Calculated properties

| compound | space group | system | experiment | theory | result |
|---|---|---|---|---|---|
| MnFe2V3O12 | Cc | - | - | r2SCAN+U | net magnetic moment μ 0.00 μB per atom |
| Mn2CrAs2 | C2/m, No. 12 | - | - | DFT (r2SCAN) | net magnetic moment μ 0.00 μB per atom |
| MoSbTe2 | P-3m1, No. 164 | - | - | r2SCAN+D4 | net magnetic moment μ 0.00 μB per atom |
| half-Heusler LuPtBi | F-43m | - | - | DFT (r2SCAN) | enthalpy of formation -1.10 eV/atom |
| Pd3GdTe4 | Pm-3n, No. 223 | - | - | DFT (r2SCAN) | volume per atom 26.3 Å³/atom |
| B2 AlSc | Pm-3m, No. 221 | - | - | the RPA on formation and cohesion (on PBEsol's orbitals) | RPA cohesive energy 3.87 eV/atom; ACFDT-RPA formation energy -0.46 eV/atom |
| SiO2N | Fdd2, No. 43 | - | - | DFT (r2SCAN) | theoretical E_gap 6.31 eV |
| demicheleite-(I) (bismuth sulfoiodide) | - | - | - | DD-RSH-CAM with spin-orbit coupling | theoretical DD-RSH-CAM minimum direct gap minus fundamental gap 0.04 eV |
| GaAuZr | F-43m, No. 216 | - | - | r2SCANh | enthalpy of formation -0.68 eV/atom |
| MnHfB2O6 | R-3, No. 148 | start: r²SCAN | - | spin-polarised G0W0@r2SCAN | r²SCAN-based G₀W₀ offset of the lowest unoccupied d level above the conduction band edge 0.00 eV |
| As2P2Te | P21, No. 4 | - | - | DFT (r2SCAN) | net magnetic moment μ 0.00 μB per atom |
| ordered KMg0.5Hg0.5Cl3 | Fm-3m, No. 225 | - | - | r2SCAN+rVV10 | enthalpy of formation -1.81 eV/atom |
| Ni5Fe4Ge3 | I-4m2, No. 119 | - | - | DFT (r2SCAN) | maximum atomic magnetic moment μ_max 3.04 μ_B; Js 1.05 T; magnitude of the spin polarization at the Fermi level 26 %; energy change from FM to the most stable non-FM ordering 6 meV per magnetic atom |
| CoVAs | F-43m, No. 216 | - | - | DFT (r2SCAN) | net magnetic moment μ 0.33 μB per atom |
| Ba2BN2Br | R-3m, No. 166 | - | - | DFT (r2SCAN) | mass per unit volume 4.27 g cm⁻³; formation energy with respect to competing phases -41 meV/atom; energy of cohesion 5.12 eV/atom |
| Tc3CsSb5 | P6/mmm, No. 191 | - | - | DFT (r2SCAN) | net magnetic moment μ 0.51 μB per atom |
| potassium trichloride | P4/nmm, No. 129 | - | - | DFT (r2SCAN) | enthalpy of formation -1.16 eV/atom |
| ferric oxide | Pbca, No. 61 | - | Fe2O3 (R-3c): volume 10.06 Å³/atom (diffraction) | r2SCAN+U | volume per atom 10.0 Å³/atom |
| Cu3Ba2O5 | Imm2, No. 44 | - | - | DFT (r2SCAN) | mass per unit volume 5.62 g cm⁻³; formation energy with respect to competing phases 54 meV/atom; energy of cohesion 4.57 eV/atom |
| NaTl4O2I | I4/mcm | - | - | hybrid DFT (HSE06) | theoretical minimum direct energy gap 1.53 eV |
| Ba5Ni5F29 | P1 | - | - | PBE0 | DFT-PBE0 energy gap Eg 4.27 eV |
| Bi8O9Se3 | Imm2 | - | - | DFT-PBEsol | volume per atom 18.3 Å³/atom |
| MnLaSiN3 | Cm, No. 8 | - | - | DFT (r2SCAN) | net magnetic moment μ 0.00 μB per atom |
| PdTlF3 | Pm-3m, No. 221 | - | - | DFT (r2SCAN) | maximum atomic magnetic moment μ_max 1.46 μ_B; Js 0.29 T |
| PdNiAc4O8 | Cmmm, No. 65 | - | - | r2SCAN+U | net magnetic moment μ 0.00 μB per atom |
| NaSc2I6 | P3 | - | - | r2SCAN+rVV10 | reaction energy for release of solid iodine 1.96 eV per I atom; relative mass loss Δm/m0 for the first I removal step 72.6 % |
| MnLiP | P42/mmc, No. 131 | - | MnLiP (MnLiP type, P4/nmm): density 3.05 g/cm³ (measured density) | r2SCAN+rVV10 | mass per unit volume 3.27 g cm⁻³; formation energy with respect to competing phases 65 meV/atom; energy of cohesion 3.57 eV/atom |
| SnHgNb2Ti4 | Pmmm, No. 47 | - | - | DFT (r2SCAN) | mass per unit volume 8.07 g cm⁻³; energy of cohesion 4.58 eV/atom; D(EF) 1.07 per eV per atom |
| PbB2O3F2 | Pmn21, No. 31 | - | - | r2SCAN+rVV10 | shear modulus 67.6 GPa; elastic modulus (E) 161 GPa |
| ScSrLiF6 | P-31c, No. 163 | - | - | DFT (r2SCAN) | mass per unit volume 3.33 g cm⁻³; formation energy with respect to competing phases 28 meV/atom; energy of cohesion 5.41 eV/atom |
| ZrIBr | P21/m | - | - | r2SCAN+rVV10 | enthalpy of formation -1.25 eV/atom |
| CaNaF3 | Im-3, No. 204 | - | - | DFT (r2SCAN) | net magnetic moment μ 0.00 μB per atom |